Within DFT (r2SCAN), B3 BeS (at 3 GPa) is found to have a theoretical band gap of 3.51 eV. In experiments on BeS (F-43m) at ambient pressure, the band gap is 5.5 eV.

Within DFT-PBE, intermetallic Mg4AgAu3 [Im-3m, no. 229] is found to have a bulk modulus B of 78 GPa.

Within DFT-PBEsol, intermetallic Hf2Ga [I4/mcm, no. 140] is found to have a frequency of the lowest Γ-point optical mode (negative values denote imaginary frequencies) of 79.25 1/cm.

Within DFT-PBE, intermetallic AlCu3 [P-6m2, no. 187] is found to have a near-Fermi-level density of states (DOS, window half-width ≈ 0.2 eV) of 0.219 states/eV per atom and an avg. Fermi velocity v_F of 8.532 10⁵ m/s.

Cu [Fm-3m, no. 225] was studied in MS2, where its near-Fermi-level density of states (DOS, window half-width ≈ 0.2 eV) equals 0.291 states/eV per atom and its avg. Fermi velocity v_F equals 11.06 10⁵ m/s.

CdZn2S3 [P3m1] was studied in DFT-PBEsol, where its stiffness matrix element C33 equals 131.9 GPa, its stiffness matrix element C44 equals 22.54 GPa, its VRH Poisson's ratio equals 0.334, its longitudinal wave speed c_L in a polycrystal equals 4.872 km s⁻¹, its polycrystalline shear wave velocity equals 2.432 km s⁻¹ and its elastic-constant Debye temperature T_D equals 294.5 K.

Within RPBE, Ga2AlP3 [I-4m2] is found to have a cell volume per atom of 21.7 Å³ per atom.

Within DFT-PBEsol, γ-CuTi-type AgZr (at 6 GPa) is found to have a basal-plane ρ_e-ph at 300 K of 12.62 μΩ·cm, a phonon-limited resistivity along the c axis at 300 K of 13.91 μΩ·cm, a λ of 0.260 and an electronic MFP λ_e (T = 300 K) of 10.03 nm.

Within DFT-PBEsol, zinc-blende GaSb [F-43m] (at 1 GPa) is found to have a lattice parameter along the a axis of 6.071 Å, a ρ_calc of 5.685 g/cm³, an average distance from each atom to its closest neighbor of 2.629 Å, a shortest Sb–neighbor distance in the first coordination shell of 2.629 Å, a longest Sb bond length in the first coordination shell of 2.629 Å and a (V − V_0)/V_0 of -1.831 %. Measurements on GaSb (F-43m) at ambient pressure find a = 6.096 Å (300 K) and a density of 5.6137 g/cm³ (single crystal, 298 K).

AuCu [P4/mmm] (on the lattice of NiCu) was studied in DFT-PBEsol, where its basal-plane ρ_e-ph at 300 K equals 1.448 μΩ·cm, its phonon-limited resistivity along the c axis at 300 K equals 1.168 μΩ·cm, its λ equals 0.097 and its electronic MFP λ_e (T = 300 K) equals 63.32 nm. In experiments on unstrained AuCu (Fm-3m), the resistivity is 14 μΩ cm (atomically disordered).

Within DFT (LDA), antifluorite Mg2Si is found to have a cell volume per atom of 20.4 Å³ per atom. Experiment gives Mg2Si (Fm-3m) a volume of 21.22 Å³/atom (diffraction).

the hafnium niobium titanium nitride HfNbTiN3 [I4mm, no. 107] (on the lattice of HfZrTiN3) was studied in DFT-PBEsol, where its near-Fermi-level density of states (DOS, window half-width ≈ 0.2 eV) equals 0.376 states/eV per atom, its free-carrier plasma energy averaged over all directions equals 7.058 eV, its bare in-plane plasma frequency ω_p,ab equals 8.463 eV, its bare c-axis plasma frequency ω_p,c equals 2.492 eV, its orientation-averaged ρλ product equals 7.779 10⁻¹⁶ Ω m² and its basal-plane ρλ equals 5.568 10⁻¹⁶ Ω m².

CaPb3Se4 [Pm-3m] was studied in DFT-PBE, where its electron effective mass m* equals 0.12 m_0.

Within DFT-PBEsol, MgZnSe2 [R-3m] (-1.2% uniaxial strain along [0001]) is found to have a cell volume per atom of 19.2 Å³ per atom.

AlB2-type ScB2 [P6/mmm, no. 191] was studied in CHGNet 0.3.0 (machine-learned potential), where its frequency of the lowest Γ-point optical mode (negative values denote imaginary frequencies) equals 280.2 1/cm.

Within DFT-PBEsol, antifluorite Li2Te is found to have a hole eff. mass (directional harmonic avg.) of 0.449 m_0.